Calculated properties

36H-silicon carbide, +1% biaxial strain in the (0001) plane, other dimensions held; GGA-PBEsol (remark: without LO-TO splitting); top zone-centre optical mode: 936 cm⁻¹ [expt.: unstrained SiC (3-layer polytype, F-43m): highest zone-centre phonon 795 cm⁻¹ (Raman)]
CuMoO4-III (P-1); mBEEF; highest spin moment of any atom: 0.689 μ_B
Co2Pt2PdNi (P4mm, tetragonal), +0.75% biaxial strain in the (001) plane; r²SCAN; theoretical band gap: 0.00 eV
Sc5P4S (I4/mmm, tetragonal), at 6 GPa; HSE06; atomic volume: 17.5 Å^3/atom
BaCa5ZrO8 (Immm, orthorhombic); MACE-MPA-0 (machine-learned potential); atomic volume: 16.0 Å^3/atom
YbFe2Ge2 (I4/mmm, tetragonal), spins ferromagnetic; HSE06; E_form: -0.30 eV/atom
C7H4Cl2O (P2_1, monoclinic), +3% biaxial strain in the (001) plane; HISS (remark: doubtful); hole effective mass (harmonic mean over directions): 3.122 m₀
K3NaAg2SbBi (Pm, monoclinic), Pm order with 52% unlike pairs; LDA (remark: doubtful: it includes the strain energy of another functional's geometry); total energy with respect to the Pm configuration with 48% unlike-atom pairs: 2.102 meV per atom
IrCu4Ag (P3m1, trigonal), +1% uniaxial strain along [11-20]; r²SCAN; lattice constant a: 2.647 Å; unit-cell parameter c: 12.89 Å; density ρ: 11.68 g cm⁻³; ⟨dNN⟩: 2.556 Å; d_min(Ir–first shell): 2.629 Å; d_max from Ir to its first coordination shell: 2.928 Å
La2LuScGa4 (P4/mmm, tetragonal); mTASK; electronic DOS in a window of about ±0.2 eV centered on the Fermi energy: 0.470 states/eV per atom
discandium carbide (P-3m1, trigonal), at 8 GPa; LDA; electronic DOS in a window of about ±0.2 eV centered on the Fermi energy: 0.883 states/eV per atom; average band velocity magnitude at EF: 2.032 10⁵ m/s
zinc hexafluorozirconate (P-31c, trigonal); r²SCAN; atomic volume: 13.6 Å^3/atom
lutetium fluoride (Pm-3m, cubic), +1.2% uniaxial strain along [001]; MACE-MPA-0 (machine-learned potential); atomic volume: 19.4 Å^3/atom
LiTiPtGa (F-43m), on the lattice of LiZrPtGa; r²SCAN; electron band mass: 0.82 m₀
Cr2BiTe6 (P-31m, trigonal), spins ferromagnetic; r²SCAN; total magnetic moment per atom: 0.53 μ_B/atom
SrPbO2 (P-3m1, trigonal); MGGAC; theoretical minimum direct band gap: 1.002 eV
RuRhCo2Al4 (I4/mmm, tetragonal); BLYP (remark: doubtful: it includes the strain energy of another functional's geometry); E_form: -0.70 eV/atom
SnMoSe4 (Cm, monoclinic), at 4 GPa; r2SCAN+rVV10; d_max from Sn to its first coordination shell: 2.772 Å; relative change in volume ΔV/V0: -7.784 %
ZrAu3 (Pmmn, orthorhombic); r²SCAN; lattice constant a: 4.841 Å; unit cell dimension b: 6.139 Å; unit-cell parameter c: 4.916 Å; density ρ: 15.51 g cm⁻³; ⟨dNN⟩: 2.873 Å; d_min(Au–first shell): 2.867 Å [expt.: a = 4.802 Å (polycrystal, X-ray Rietveld refinement, on the paper's own axes)]
MgZnSSe (P6_3mc, hexagonal); r²SCAN; atomic volume: 22.7 Å^3/atom
SiNH6F (R3m); HSE06+D3; density ρ: 1.217 g cm⁻³; ⟨dNN⟩: 1.301 Å; lattice constant a: 4.540 Å; unit-cell parameter c: 15.40 Å; average distance from the Si site to its 3 nearest neighbors: 1.468 Å
W2Pt4Ni3 (C2/m, monoclinic), -1.2% uniaxial strain along [100]; GGA-PBEsol; theoretical band gap: 0.00 eV
Co2IrNi3Ga2 (P-4m2, tetragonal), -0.75% biaxial strain in the (001) plane; AM05; electronic DOS in a window of about ±0.2 eV centered on the Fermi energy: 0.905 states/eV per atom; spin polarization ratio near the Fermi energy: -49.11 %; highest spin moment of any atom: 1.456 μ_B
Sr2CaMgCl8 (Immm, orthorhombic); GGA-PBEsol; atomic volume: 28.5 Å^3/atom